Calculated properties

Crystal	Symmetry	Case	experiment	Functional	Remark	Calculated max. energy gap near E$_{F}$ [eV]	Calculated E$_{LUMO}$ − E$_{HOMO}$ [eV]
rutile-type ZrO2	P42/mnm	F substituting for O, 12.5% F	undoped ZrO2 (P21/c): band gap = 5.5 eV	PBEsol	-	3.462	0.000
monoclinic HgCd$_{5}$S$_{3}$Se$_{3}$	No. 8	substitutional Zn impurity at the Cd site (Zn$_\text{Cd}$) (site 1 of 5), 1 in 15	-	DD-r2SCANH	-	1.895	1.895
orthorhombic ZnKRbGe	No. 38	-	-	HSE06	-	0.814	0.814
Mg2Zn4S5Se	Cm	neutral S vacancy (site 5 of 5), 36-atom cell	-	r2SCAN+D3(BJ)	-	2.746	2.746
triclinic AuSbS$_{2}$	No. 2	neutral Sb vacancy (V$_\text{Sb}$), 32-atom cell	-	r2SCAN+D3(BJ)	-	0.982	0.222
Re2SSeTe2	-	As substituting for S in a sheet, 1 in 6	-	PBEsol	doubtful: the cell isn't fully relaxed	0.891	0.000
monoclinic Bi$_{2}$MnMgS$_{4}$Cl$_{2}$	No. 12	neutral S vacancy (V$_\text{S}$) (4-fold site), 30-atom cell	-	LDA	not the ground state	0.712	0.712
monoclinic Nb$_{2}$TiMgO$_{8}$	No. 5	neutral O vacancy (V$_\text{O}$) (site 4 of 4), 24-atom cell	-	DD-r2SCANH	-	2.893	1.329